Simulation summary

When Ru2O5 (C2/c, No. 15) is calculated with r2SCAN, the shear modulus of elasticity is 97 GPa and the elastic modulus (E) is 245 GPa.
We ran r2SCAN+DMFT at 600 K with a fixed double counting on MnPtAl (P63/mmc, No. 194) and found that its resistivity change with the assumed scattering rate scaled by 0.1 is 4 % and its paramagnetic-state power factor at 600 K from dynamical mean-field theory is 2.4 μW/(cm K²).
We ran an independent-particle absorption spectrum (r2SCAN, shifted to HSE06's gap) on ZrSnO4 (P2/c, No. 13) and found that its calculated energy of the absorption threshold above the fundamental gap is 0.18 eV, its birefringence Δn at 589 nm is 0.063 and its 589 nm refractive index is 2.04.
When CaGeN2 (I-42d, No. 122) is calculated with r2SCANh, the calculated bandgap is 4.09 eV.
When Ti3Pd2 (P4/mmm) is calculated with r2SCAN, the average volume per atom is 15.8 A^3/atom.
We ran r2SCAN on a Ti5GeSi2(102) slab (I4/mcm, No. 140) and found that its workfunction is 3.98 eV.
We ran r2SCAN on Hf4NiBi2 (I4/mcm, No. 140) and found that its median-to-maximum ratio of the plasma frequencies along the three principal axes is 0.84, its flat-surface absorptance averaged over the solar spectrum is 47 %, its light transmittance τv of a layer of thickness 10 nm under daylight illumination is 29 %, its LSPR quality factor −ε′/ε″ (λ = 633 nm) is 0.00, its reflectance at 633 nm is 51 % and its reflectance contrast between polarisations at 633 nm is 5 points.
When AgAlSeS (I212121) is calculated with HSE06+D3, the calculated bandgap is 2.80 eV.
We ran r2SCAN+rVV10 on RbIn3S5 (P2/m, No. 10) and found that its net magnetic moment μ is 0.00 μ_B/atom.
When a Pt6Si5(001) slab (P21/m, No. 11) is calculated with r2SCAN, the surface energy is 1.56 J/m^2.
Measurements on BeTe (F-43m) find a cohesive energy of 661 kJ/mol (heats of formation). Measurements on BeTe (zincblende, F-43m) find a density of 5.09 g/cm³ (calculated density). When beryllium telluride (BeTe) (Fm-3m, No. 225) is calculated with r2SCAN, the crystal density is 5.86 g/cc, the formation energy ΔEcp relative to the most competing phases is 590 meV atom⁻¹, the energy of cohesion is 2.91 eV/atom and the electronic DOS g(EF) is 0.29 per eV per atom.
Experimentally, CoF2 (P42/mnm) has a formation enthalpy of -157 kcal/mol (298 K). When rutile-type cobalt(II) fluoride is calculated with r2SCAN+U, the formation energy per atom is -2.36 eV/atom.
We ran r2SCAN on Sr3Al2As4 (C2/c, No. 15) and found that its lattice contribution to the thermal conductivity at 300 K, maximized over direction (Boltzmann equation, r2SCAN functional) is 1.94 W m-1 K-1.
We ran PBEsol on La4Cu (I4/m, No. 87) and found that its bulk modulus B is 31 GPa.
When alpha-BaAl2Ge2 is calculated with r2SCAN+rVV10, the spin polarization of the current (negative for minority spin) is 0.00 %, the √⟨v_F²⟩ is 3.39 10⁵ m/s, the minimum plasma frequency over all directions is 0.50 eV, the ρλ product is 236.3 10⁻¹⁶ Ω m², the ρλ figure of merit along the optimum axis is 138.8 10⁻¹⁶ Ω m² and the (ρλ)_max (worst axis) is 543.9 10⁻¹⁶ Ω m².
We ran r2SCAN with the coupling to phonons on Hf3Al4C6 (R-3m) and found that its electronic specific heat coefficient γ calculated with r2SCAN is 5.59 mJ/(mol K²).
We ran r2SCAN on InGeO2 (R3m) and found that its shear modulus of elasticity is 26 GPa and its elastic modulus (E) is 65 GPa.
When SrSn3S4 (Pm, No. 6) is calculated with ensemble Monte Carlo (on r2SCAN's valleys corrected by HSE06), the electron drift velocity under an applied field of 100 kV/cm is 0.80 10⁷ cm/s.
In the lab, Sm2Be2GeO7 (P-421m) shows a volume of 11.47 Å³/atom (diffraction). When melilite-type Sm2Be2GeO7 is calculated with r2SCAN+rVV10, the average volume per atom is 11.3 A^3/atom.
When triiron phosphide (Fe3P) (Fm-3m, No. 225) is calculated with Meep, on r2SCAN, the ER of the wire-grid polarizer (WGP) at 365 nm is 31.5 dB and the 365 nm transmittance as a wire-grid polarizer is 66 %.
We ran r2SCAN on hexagonal niobium disilicide and found that its ξ_clean (r²SCAN) is 2121 nm, its clean-limit London penetration depth (r2SCAN) is 66 nm, its electron–phonon coupling constant times mean square phonon energy in r2SCAN is 365 meV² and its logarithmically averaged phonon energy ħω_log is 28.5 meV.
We ran r2SCAN+rVV10 with the gap of HSE06, with independent particles on half-Heusler titanium nickel tin and found that its optical constant k of the film at 193 nm is 2.33 and its thin-film refractive index (n) at λ = 193 nm is 1.93.
We ran HSE06 on K2Ga(CO3)(PO4) (P21/m) and found that its calculated bandgap is 6.00 eV.
We ran r2SCAN on pyrochlore holmium stannate and found that its CBM Sn(s) fraction is 32.7 %.